DFT results

Compound; Symmetry; Case; Functional; Result; observed
Cu2In; Cmcm; at 8 GPa; DFT-HSE06; lowest zone-center optical phonon frequency (negative if imaginary) 43.46 1/cm; -
MgMoO4; Cmcm; -; DFT-PBEsol; calculated electronic band gap 3.96 eV; MgMoO4 (C2/m): optical gap 4.97 eV (the energy at which the edge's Urbach tails converge, from 100 to 500 K, by optical absorption, on a single crystal)
AlAu2Zn; P63/mmc, #194; lattice parameters set to MgAu2Al values; DFT (LDA); calculated electronic band gap 0.00 eV; -
Al2PtNi; I-4m2, #119; lattice parameters set to NiCuAl2 values; rVV10; "density of electronic states g(E) within roughly 0.2 eV on either side of the Fermi level 0.257 states/eV per atom; average electron speed at the Fermi level 7.433 10⁵ m/s; largest on-site spin moment 0.000 Bohr magnetons"; -